* Cr2CaGe2O8 in P-3c1, no. 165: PBE+U unit-cell edge length a 5.333 angstrom, c 15.97 angstrom
* pyrite-type MgTe2, +1.5% biaxial strain in the (111) plane: GGA-PBE unit-cell edge length a 7.154 angstrom, volumetric mass density 5.073 g cm⁻³, average nearest-neighbor distance 2.860 angstrom, shortest center-to-vertex distance in the Te coordination polyhedron 2.789 angstrom, maximum first-shell bond length around tellurium 3.012 angstrom, strain perpendicular to the (111) plane -1.002 % [experiment: unstrained MgTe2 (Pa-3): a = 7.025 Å (diffraction)]
* FeHo2Si3 in P6_3/mmc, no. 194: GGA-PBE unit-cell edge length a 8.040 angstrom, c 7.826 angstrom
* ordered Ga0.25Al0.75P0.75As0.25 in Cm, no. 8: GGA-PBEsol unit-cell edge length a 12.93 angstrom, unit cell dimension b 3.900 angstrom, c 6.755 angstrom, volumetric mass density 3.153 g cm⁻³, average nearest-neighbor distance 2.374 angstrom, lattice parameter β (conventional cell) 100.0 degrees
* NiHI in P63/mmc: GGA-PBE unit-cell edge length a 4.403 angstrom, c 6.457 angstrom, volumetric mass density 5.716 g cm⁻³, average nearest-neighbor distance 1.924 angstrom, shortest center-to-vertex distance in the H coordination polyhedron 1.614 angstrom, maximum first-shell bond length around hydrogen 1.614 angstrom
* Sn4Pt in Ccce, no. 68: GGA-PBEsol unit-cell edge length a 6.416 angstrom, unit cell dimension b 11.34 angstrom, c 6.410 angstrom, volumetric mass density 9.541 g cm⁻³, average nearest-neighbor distance 2.784 angstrom [experiment: a = 6.418, b = 11.366, c = 6.384 Å (orthorhombic Sn4Pt, Ccce setting, diffraction refinement, on the paper's own axes)]
* Ti2N2O in Cc, no. 9, -1.2% biaxial strain in the (001) plane: GGA-PBE unit-cell edge length a 8.673 angstrom, unit cell dimension b 5.104 angstrom, c 5.584 angstrom, volumetric mass density 4.422 g cm⁻³, average nearest-neighbor distance 1.880 angstrom, shortest center-to-vertex distance in the N coordination polyhedron 1.853 angstrom
* VCaSrO4 in I4mm, no. 107: LDA unit-cell edge length a 3.707 angstrom, c 12.11 angstrom, volumetric mass density 4.844 g cm⁻³, average nearest-neighbor distance 2.018 angstrom, shortest center-to-vertex distance in the Sr coordination polyhedron 2.339 angstrom, maximum first-shell bond length around strontium 2.630 angstrom
* PdPtSi2 in P2_1/m, no. 11: GGA-PBEsol unit-cell edge length a 5.571 angstrom, unit cell dimension b 3.530 angstrom, c 5.983 angstrom, volumetric mass density 10.10 g cm⁻³, average nearest-neighbor distance 2.426 angstrom, lattice parameter β (conventional cell) 90.13 degrees
* AlCrTiC in P3m1, no. 156, at 4 GPa: GGA-PBEsol unit-cell edge length a 2.898 angstrom, c 26.03 angstrom, volumetric mass density 4.871 g cm⁻³, average nearest-neighbor distance 2.162 angstrom, shortest center-to-vertex distance in the Al coordination polyhedron 2.632 angstrom, maximum first-shell bond length around aluminum 2.898 angstrom
* Nb2WC3 in P-3m1, no. 164, +1% biaxial strain in the (0001) plane: GGA-PBE unit-cell edge length a 3.176 angstrom, c 7.637 angstrom, volumetric mass density 10.10 g cm⁻³, average nearest-neighbor distance 2.222 angstrom, shortest center-to-vertex distance in the W coordination polyhedron 2.203 angstrom, maximum first-shell bond length around tungsten 2.203 angstrom
* β-AlNi, +1% uniaxial strain along [111]: GGA-PBEsol unit-cell edge length a 2.868 angstrom, volumetric mass density 6.029 g cm⁻³, average nearest-neighbor distance 2.477 angstrom, shortest center-to-vertex distance in the Ni coordination polyhedron 2.477 angstrom, maximum first-shell bond length around nickel 2.504 angstrom, mean transverse strain ε_trans -0.201 % [experiment: unstrained AlNi (β, cP2, Pm-3m): a = 2.89 Å; unstrained AlNi (Pm-3m): density = 5.86 g/cm³]
* Co7Er2B3 in P6/mmm, no. 191: GGA-PBE unit-cell edge length a 4.990 angstrom, c 12.75 angstrom [experiment: a = 5.006 Å (298 K)]
* MgNaSb in P4/nmm, no. 129, -3.6% biaxial strain in the (001) plane: GGA-PBE unit-cell edge length a 4.490 angstrom, c 7.855 angstrom, volumetric mass density 3.546 g cm⁻³, average nearest-neighbor distance 2.999 angstrom, shortest center-to-vertex distance in the Mg coordination polyhedron 2.885 angstrom, maximum first-shell bond length around magnesium 3.601 angstrom [experiment: unstrained MgNaSb (P4/nmm): a = 4.653, c = 7.64 Å (diffraction)]
* ordered Hf0.5Zr0.25Ti0.25O2 in Pm, no. 6, +3% biaxial strain in the (010) plane: GGA-PBEsol unit-cell edge length a 5.483 angstrom, unit cell dimension b 3.327 angstrom, c 7.798 angstrom, volumetric mass density 7.526 g cm⁻³, average nearest-neighbor distance 2.027 angstrom, shortest center-to-vertex distance in the Ti coordination polyhedron 1.927 angstrom
* VLaLiAs2 in Pmmm, no. 47, +1.2% biaxial strain in the (100) plane: GGA-PBEsol unit-cell edge length a 4.016 angstrom, unit cell dimension b 4.175 angstrom, c 5.800 angstrom, volumetric mass density 5.919 g cm⁻³, average nearest-neighbor distance 2.677 angstrom, shortest center-to-vertex distance in the As coordination polyhedron 2.530 angstrom
* Ge2CO6 in C2, no. 5, +0.8% biaxial strain in the (001) plane: GGA-PBEsol unit-cell edge length a 7.752 angstrom, unit cell dimension b 4.980 angstrom, c 5.243 angstrom, volumetric mass density 4.156 g cm⁻³, average nearest-neighbor distance 1.549 angstrom, shortest center-to-vertex distance in the C coordination polyhedron 1.397 angstrom
* Sr3Hf2ZrO9 in P4/mmm, +3% biaxial strain in the (001) plane: r²SCAN unit-cell edge length a 4.244 angstrom, c 12.21 angstrom, volumetric mass density 6.454 g cm⁻³, average nearest-neighbor distance 2.248 angstrom, shortest center-to-vertex distance in the Hf coordination polyhedron 2.025 angstrom, maximum first-shell bond length around hafnium 2.122 angstrom
* B2 RuAl in Pm-3m, at 3 GPa: r²SCAN unit-cell edge length a 2.969 angstrom, volumetric mass density 8.124 g cm⁻³, average nearest-neighbor distance 2.571 angstrom, shortest center-to-vertex distance in the Ru coordination polyhedron 2.571 angstrom, maximum first-shell bond length around ruthenium 2.571 angstrom, volumetric change -1.300 % [experiment: RuAl (Pm-3m) at ambient pressure: a = 2.992 Å (quoted from Fleischer et al.); RuAl (CsCl type (B2), Pm-3m) at ambient pressure: density = 7.87 g/cm³ (theoretical density)]
* ordered Cd0.5Zn0.5O in R3m, no. 160, -0.5% biaxial strain in the (11-20) plane: GGA-PBE unit-cell edge length a 3.420 angstrom, c 17.14 angstrom, volumetric mass density 5.988 g cm⁻³, average nearest-neighbor distance 2.045 angstrom, shortest center-to-vertex distance in the Cd coordination polyhedron 2.188 angstrom, maximum first-shell bond length around cadmium 2.223 angstrom
* In2Al2BAs5 in Cm, -3% biaxial strain in the (001) plane: GGA-PBEsol unit-cell edge length a 20.23 angstrom, unit cell dimension b 3.846 angstrom, c 5.838 angstrom, volumetric mass density 5.077 g cm⁻³, average nearest-neighbor distance 2.321 angstrom, shortest center-to-vertex distance in the As coordination polyhedron 2.067 angstrom
* ordered Sn0.25Si0.75C in P-43m, no. 215, -0.8% uniaxial strain along [111]: LDA unit-cell edge length a 4.483 angstrom, volumetric mass density 4.626 g cm⁻³, average nearest-neighbor distance 1.916 angstrom, shortest center-to-vertex distance in the Sn coordination polyhedron 2.082 angstrom, maximum first-shell bond length around tin 2.087 angstrom, mean transverse strain ε_trans 0.112 %
* AlTi2Hf2N3 in P-3m1, no. 164, +0.75% biaxial strain in the (0001) plane: GGA-PBEsol unit-cell edge length a 3.096 angstrom, c 23.86 angstrom, volumetric mass density 8.744 g cm⁻³, average nearest-neighbor distance 2.244 angstrom, shortest center-to-vertex distance in the N coordination polyhedron 2.088 angstrom, maximum first-shell bond length around nitrogen 2.250 angstrom
* In2PSb in P3m1, +1% biaxial strain in the (11-20) plane: GGA-PBEsol unit-cell edge length a 4.393 angstrom, c 7.292 angstrom, volumetric mass density 5.258 g cm⁻³, average nearest-neighbor distance 2.632 angstrom, shortest center-to-vertex distance in the In coordination polyhedron 2.567 angstrom, maximum first-shell bond length around indium 2.844 angstrom